First-principles data

tetragonal barium titanate, -0.8% (110) biaxial strain by HSE06 -> theoretical band gap E$_{g}$ 3.27 eV [experimental value: unstrained BaTiO3 (perovskite, P4mm): band gap = 3.3 eV (approximate)]
CoGe (Pnma) by r2SCAN-L -> theoretical band gap E$_{g}$ 0.00 eV [experimental value: CoGe (P213): band gap = 0 eV (metallic, no gap)]
PtAg$_{2}$Au (P4/mmm, tetragonal) by LDA -> theoretical band gap E$_{g}$ 0.00 eV
InAl$_{2}$P$_{3}$ (I$\bar{4}$m2, tetragonal) by HSE06 -> theoretical band gap E$_{g}$ 2.26 eV
V$_{3}$ZrS$_{5}$Te$_{3}$ (P3m1, trigonal), in the Hf$_{3}$ZrS$_{5}$Te$_{3}$ lattice by BEEF-vdW -> theoretical band gap E$_{g}$ 0.00 eV
Mo$_{3}$TeS$_{2}$Se$_{3}$ (Cm, monoclinic) by HSE06 -> theoretical band gap E$_{g}$ 1.35 eV
In$_{2}$Ga$_{4}$NP$_{4}$As (P1, triclinic), -1% (100) biaxial strain by r2SCAN -> theoretical band gap E$_{g}$ 0.67 eV
HfNb$_{2}$Ti$_{3}$N$_{6}$ (P312, trigonal), in the HfNb$_{2}$Mo$_{3}$N$_{6}$ lattice by WC -> theoretical band gap E$_{g}$ 0.00 eV
GaAl$_{2}$N$_{3}$ (P6$_{3}$mc, hexagonal), +0.5% (0001) biaxial strain by HSE03 -> theoretical band gap E$_{g}$ 4.31 eV [experimental value: GaAl2N3 (alloy, P63mc): band gap = 4.87 eV (film, optical transmittance and reflectance)]
Mo$_{2}$Cr$_{3}$Fe (R$\bar{3}$m, rhombohedral), 8 GPa by HSE06 -> theoretical band gap E$_{g}$ 0.00 eV
HfNbO4 (I-4m2), at 4 GPa by vdW-DF3-opt2 -> theoretical band gap E$_{g}$ 0.00 eV
2H-copper aluminum oxide (P6$_{3}$/mmc, hexagonal), -0.8% (10$\bar{1}$0) biaxial strain by PBEsol+DMFT -> theoretical band gap E$_{g}$ 4.14 eV
Sr2WO5 (C2/c) by HSE06 -> theoretical band gap E$_{g}$ 3.84 eV [experimental value: Sr2WO5 (Pna21): band gap = 4.0 eV (powder, UV-vis diffuse reflectance)]
rock-salt magnesium selenide by HSE06 -> theoretical band gap E$_{g}$ 2.65 eV [experimental value: MgSe (zinc blende, F-43m): band gap = 4.05 eV (300 K)]
hexagonal lithium peroxide (P6$_{3}$/mmc, hexagonal), biaxially strained by +2% in the (11$\bar{2}$0) plane, cell otherwise fixed by HSE06 -> theoretical band gap E$_{g}$ 4.31 eV [experimental value: unstrained LiO (P63/mmc): optical gap = 3.0 eV (powder, 295 K, UV/Vis diffuse reflectance)]
YScAlN$_{3}$ (P3m1, trigonal), +2.4% axial strain along [1$\bar{1}$00] at fixed cross-section by LAK -> theoretical band gap E$_{g}$ 0.97 eV
Na$_{2}$LaBiSe$_{4}$ (P2/m, monoclinic) by HSE06 -> theoretical band gap E$_{g}$ 2.14 eV
MgZn5S4Te2 (Cm) by DD-r2SCANH+SOC -> theoretical band gap E$_{g}$ 2.22 eV
CdGeP$_{2}$ (cadmium germanium phosphide) (P$\bar{4}$m2, tetragonal), in the ZnGeP$_{2}$ lattice by r2SCAN -> theoretical band gap E$_{g}$ 0.20 eV [experimental value: unstrained CdGeP2 (chalcopyrite, I-42d): band gap = 1.72 eV]
NbCu$_{3}$ (I4/mmm, tetragonal) by LDA -> theoretical band gap E$_{g}$ 0.00 eV
ZnIr$_{2}$Sn$_{2}$ (P$\bar{3}$m1, trigonal), in the MgIr$_{2}$Sn$_{2}$ lattice by MS0 -> theoretical band gap E$_{g}$ 0.00 eV
Na$_{2}$AgCl$_{3}$ (Immm, orthorhombic), +1% (001) biaxial strain by HSE06 -> theoretical band gap E$_{g}$ 3.99 eV
SnPtO$_{4}$ (I4$_{1}$md, tetragonal) by WC -> theoretical band gap E$_{g}$ 0.75 eV
CaPdCu (Imma) by PBEsol -> theoretical band gap E$_{g}$ 0.00 eV
SnPbGe3Si3 (Pm) by r2SCAN -> theoretical band gap E$_{g}$ 0.00 eV
Zr$_{2}$Cu$_{4}$ZnAl (P$\bar{3}$m1, trigonal), in the Zr$_{2}$Ni$_{4}$ZnAl lattice by HSE06 -> theoretical band gap E$_{g}$ 0.00 eV
Hf2SiO (P63/mmc), +1% biaxial strain in the (0001) plane by HSE06 -> theoretical band gap E$_{g}$ 0.00 eV
alpha-molybdenum ditelluride, +3.6% [11$\bar{2}$0]/[0001] shear strain by HISS+SOC -> theoretical band gap E$_{g}$ 1.14 eV [experimental value: unstrained MoTe2 (2H hexagonal, P63/mmc): band gap = 0.83 eV]
HgZn3SeTe3 (Pmm2), +1.12% shear strain between [100] and [010] by HISS+SOC -> theoretical band gap E$_{g}$ 1.41 eV
SrCaRh$_{2}$Sn$_{2}$ (Imma, orthorhombic) by HISS -> theoretical band gap E$_{g}$ 0.00 eV
Hf4GaC2Se (P-6m2) by r2SCAN+rVV10 -> theoretical band gap E$_{g}$ 0.00 eV
Ta2Cu3IrAl2 (P4mm) by HISS -> theoretical band gap E$_{g}$ 0.00 eV